{"compound": "Li2MnFeO4", "space_group": "P2, No. 3", "system": "biaxially strained by -1.5% in the (001) plane", "method": "DFT (PBEsol)", "largest local spin magnetic moment μ_spin [μ_B]": 3.650}
{"compound": "Ir4ZrGa3", "space_group": "Im-3m", "system": "on the lattice of Ir4AlGa3", "method": "LAK", "DOS within ~0.2 eV of EF [states/eV per atom]": 0.581}
{"compound": "Sc8P3I3", "space_group": "C2/m", "system": "-1% uniaxial strain along [001]", "method": "vdW-DF2", "DOS within ~0.4 eV of EF [states/eV per atom]": 0.836}
{"compound": "Hf5ZrN6", "space_group": "P-6m2, No. 187", "system": "biaxially strained by -1% in the (0001) plane", "method": "DFT (r2SCAN)", "volume per atom [A^3/atom]": 11}
{"compound": "MgZnO2", "space_group": "Pmn21", "system": "-1% uniaxial strain along [010]", "method": "DFT (PBE)", "calculated Eg [eV]": 1.8, "measured": "Mg0.5Zn0.5O (alloy): band gap 4.5 eV (film, metastable solid solution)"}
{"compound": "ordered Sn0.25Si0.75", "space_group": "Fmm2, No. 42", "system": "biaxially strained by +0.75% in the (010) plane", "method": "GFN1-xTB (tight binding)", "remark": "without LO-TO splitting", "ω_max(Γ) [cm⁻¹]": 466}
{"compound": "AlPS4", "space_group": "P-42c, No. 112", "system": "biaxially strained by +2% in the (001) plane", "method": "rev-vdW-DF2", "volume per atom [A^3/atom]": 24, "measured": "unstrained AlPS4 (P222): volume 23.99 Å³/atom (diffraction)"}
{"compound": "ordered Hg0.25Zn0.75S", "space_group": "P3m1, No. 156", "system": "biaxially strained by +1.5% in the (0001) plane", "method": "DFT (PBE)", "average electron effective mass [m0]": 0.12}
{"compound": "PbB2SnO6", "space_group": "R-3", "method": "PW91", "volume per atom [A^3/atom]": 12}
{"compound": "CrV2CGe", "space_group": "Cmcm, No. 63", "method": "DFT (PBE)", "cell length a [Å]": 2.923, "b-axis length [Å]": 10.74, "cell length c [Å]": 7.661}
{"compound": "InS", "system": "sheet, +0.8% biaxial strain in its plane", "method": "DFT (PBEsol)", "average nearest-neighbor distance [Å]": 2.521, "height difference Δz between the highest and lowest atoms [Å]": 5.121, "minimum first-shell coordination distance d_min of S [Å]": 2.521, "longest S–X distance (X = first-shell neighbor) [Å]": 2.521}
{"compound": "ordered Si0.5Ge0.5", "space_group": "P-6m2, No. 187", "system": "biaxially strained by -1.5% in the (10-10) plane", "method": "DFT (PBEsol)", "remark": "without LO-TO splitting", "ω_max(Γ) [cm⁻¹]": 477, "measured": "Si0.5Ge0.5 (diamond-type random alloy, Fd-3m): highest zone-centre phonon 490 cm⁻¹ (film, 300 K, Raman scattering)"}
{"compound": "hexagonal close-packed Ru", "system": "biaxially strained by -0.75% in the (10-10) plane", "method": "DFT (r2SCAN)", "volume per atom [A^3/atom]": 13, "measured": "unstrained Ru (P63/mmc): volume 13.57 Å³/atom (diffraction)"}
{"compound": "SrAlSnH", "space_group": "P3m1", "method": "DFT (r2SCAN)", "calculated Eg [eV]": 0.9}
{"compound": "RuO2", "space_group": "Pa-3, No. 205", "method": "DFT (PBEsol)", "DOS within ~0.4 eV of EF [states/eV per atom]": 0.489}
{"compound": "ThTiB4", "space_group": "Cmmm, No. 65", "method": "BLYP", "DOS within ~0.4 eV of EF [states/eV per atom]": 0.339}